| Crystal | Space group | Case | Functional | Result | experiment |
|---|---|---|---|---|---|
| 4H-SnS2 | P63mc | - | rVV10 | computed widest band gap in the vicinity of the Fermi level 0.850 eV; computed occupied-unoccupied gap 0.850 eV | band gap 2.22 eV (4-layer polytype, optical absorption) |
| Ag2Ca3(100) slab | P4/mbm, no. 127 | 12.0 Å slab | HSE12s+SOC | computed band gap 0.0 eV | - |